First-principles data

| Crystal | Symmetry | Case | Theory | Remark | Result | observed |
|---|---|---|---|---|---|---|
| AlB3N4 | No. 8 | under uniaxial strain of +1.6% in the [100] direction | rev-vdW-DF2 | - | calculated minimum direct energy gap 3.044 eV | - |
| SrCa2F6 | No. 162 | - | HSE06 | - | calculated minimum direct energy gap 8.816 eV | - |
| CsSrH2F | No. 123 | (001) plane strained biaxially by +1% | HSE06 | - | calculated minimum direct energy gap 3.799 eV | - |
| ordered Mg0.5Cd0.25Zn0.25Te | No. 115 | (110) plane strained biaxially by +1% | N12-SX | - | calculated minimum direct energy gap 2.372 eV | - |
| AgInTe2 | No. 121 | (110) plane strained biaxially by +1% | DD-r2SCANH | - | calculated minimum direct energy gap 1.925 eV | unstrained AgInTe2 (I-42d): smallest direct gap 1.12 eV (300 K, absorption) |
| YSc2InN4 | No. 160 | - | HSE06 | - | calculated minimum direct energy gap 2.668 eV | - |
| MgZn4O5 | I4/mmm | +1.5% biaxial strain in the (100) plane, other dimensions held | GW (G0W0 from r2SCAN) | - | calculated minimum direct energy gap 3.796 eV | Zn0.8Mg0.2O (alloy, Fm-3m): smallest direct gap 4.73 eV (film, abstract says band gap) |
| AgNCO | No. 63 | +1.6% biaxial (010) strain at constant perpendicular cell length | HSE06+D3 | doubtful: it relaxed to a cell whose proportions differ from the given one's by over 8% | calculated minimum direct energy gap 3.739 eV; strain energy per atom 0.370 meV atom⁻¹; ⟨σ_∥⟩ (tension positive) 0.560 GPa | - |